## Ta4TeSe7S [P3m1, no. 156]
r2SCAN+D4 results
formation energy: -0.71 eV/atom

## (111) AcSi2 surface [P42/mmc, no. 131]
r2SCAN+rVV10 results
surface energy: 0.93 J/m2

## TiCo5 [P4/mmm], (112) surface
r2SCAN results
surface energy: 2.48 J/m2

## Zr5Ge4 [P63/mcm, no. 193]
LDA results
volume: 18.1 Å³/atom

## La2TeO6 [P1]
r2SCAN results
calculated band gap: 3.72 eV
experiment: La2TeO6 (P212121): optical gap 4.3 eV (roughly, at an unstated temperature, from a diffuse-reflectance Tauc plot, on a powder)

## MoTa3C4 [Pm-3m, no. 221]
r2SCAN results
net magnetic moment: 0.00 μB/atom

## V7Si [I4/mmm, no. 139]
r2SCAN results
volume: 13.1 Å³/atom

## Zn2TiO4 [P4122], Mn on Ti's site
the study of a defect (r2SCAN, against HSE06's band edges) results
defect's formation energy in mid-gap, under the growth that favours it: -0.19 eV

## Tl2CaCdF6 [Pmma]
HSE06 results
calculated band gap: 4.21 eV

## magnesium dodecaboride [Fm-3m, no. 225]
r2SCAN+rVV10 results
volume: 7.8 Å³/atom

## (001) InBa2As2F surface [I-42d, no. 122]
r2SCAN+rVV10 results
surface energy: 0.61 J/m2

## MgCuAgSiTe4 [I-4, no. 82]
r2SCAN+rVV10 results
bulk modulus: 51 GPa

## AuAl7W12O48 [P1]
HSE06 results
calculated least direct gap: 3.04 eV
calculated band gap with spin-orbit coupling: 3.06 eV

## (100) Sn3Ni2Mn2 surface [Pnma, no. 62]
r2SCAN results
surface energy: 1.02 J/m2

## Hg7Pd3 [P21/m, no. 11]
r2SCAN results
shear modulus: 21 GPa
Young's modulus: 57 GPa

## (001) lanthanum tantalate surface [Pbca, no. 61]
r2SCAN results
ionization energy: 5.38 eV

## AuTlS2 [P4/mbm, no. 127], start: r²SCAN
G₀W₀@r2SCAN results
least direct gap by G0W0 from r2SCAN: 1.53 eV
excess of the least direct gap over the band gap by G0W0 from r2SCAN: 0.55 eV

## Ti9Ta3Sn3C8Bi3 [Pm, no. 6]
r2SCAN results
net magnetic moment: 0.00 μB/atom

## AgS [R-3m, no. 166]
r2SCAN+rVV10 results
volume: 21.5 Å³/atom

## AcLi3As2 [P-3m1, no. 164]
r2SCAN results
formation energy: -1.15 eV/atom

## Ga7InMg4Te16 [P-4, no. 81]
derived from HSE06, and from the study of doping limits (r2SCAN, against HSE06's band edges) results
span between the two doping limits: 0.51 eV

## Rh2Ba3O9 [R-3c, no. 167]
r2SCAN results
shear modulus: 35 GPa
Young's modulus: 93 GPa

## NASICON-type Zr2Na4Si3O12
HSE06 results
calculated least direct gap: 6.10 eV

## Zn2BPN4 [I-4]
r2SCAN results
density: 5.30 g/cm³
energy above competing phases: 91 meV/atom
cohesive energy: 4.62 eV/atom